Calculated properties

## Cd2Mg5O7 [C2/m, #12], under biaxial strain of -2% in the (001) plane
DFT-HSE06 results
calculated smallest valence-to-conduction band gap at the same k-point: 4.229 eV

## cubic MgO6Pb2Te, under biaxial strain of +1.5% in the (001) plane
DFT-r2SCAN results
volume: 13.0 Å³/atom
experiment: unstrained MgO6Pb2Te (Fm-3m): volume = 12.79 Å³/atom (diffraction)

## AlGa5N6 [Cm, #8], under biaxial strain of -2.4% in the (001) plane
DFT-PBEsol results
longest Al bond length in the first coordination shell: 1.886 Å
strain perpendicular to the (001) plane: 1.806 %

## LiNaSe2 [P3m1, #156], P3m1 atomic arrangement with 25% mixed pairs
DFT-PBEsol results
heat of formation: -0.81 eV/atom

## L12 ZrIr3 [Pm-3m], +0.5% biaxial strain in the (001) plane
DFT-PBE results
electronic density of states near the Fermi level (within about 0.2 eV): 0.714 states/eV per atom
mean Fermi velocity ⟨v_F⟩: 4.965 10⁵ m/s
strain energy E_s: 0.946 meV/atom
average of the two in-plane principal stresses (tension taken as positive): 1.939 GPa

## AgCsF6InRb [F-43m, #216]
DFT-PBEsol results
lowest zone-center optical phonon frequency (negative if imaginary): -85.30 1/cm

## InBNAs [P3m1]
rev-vdW-DF2 results
electronic density of states near the Fermi level (within about 0.2 eV): 0.375 states/eV per atom

## Cu2GaInSe4 [I-4, #82], under biaxial strain of -2% in the (001) plane
DFT-PBE results
strain energy E_s: 4.410 meV/atom
average of the two in-plane principal stresses (tension taken as positive): -1.416 GPa

## Bi2Sb2Se3Te3 [Pm, #6], +3% shear deformation between [100] and [010]
PBE+D3(BJ) results
strain energy E_s: 2.498 meV/atom
shear stress τ: 0.896 GPa

## In4Al2N3As3 [Pmm2], -2% biaxial strain in the (001) plane
MACE-MPA-0 (machine-learned potential) results
remark: doubtful: it relaxed to a cell whose proportions differ from the given one's by over 8%
volume: 19.3 Å³/atom

## willemite-II silicon nitride [I-43d, #220], +1.5% [111] uniaxial strain
PW91 results
remark: doubtful: the k-points may have missed a band edge, or a crossing of bands
effective mass of electrons: 0.82 m_e
experiment: Si3N4 (amorphous): electron mass = 0.5 m_e (film, approximate value)

## hafnium disilicide [P6/mmm, #191]
optB88-vdW results
remark: doubtful: it includes the strain energy of another functional's geometry
relative total energy (Cmcm phase taken as zero): 437.6 meV/atom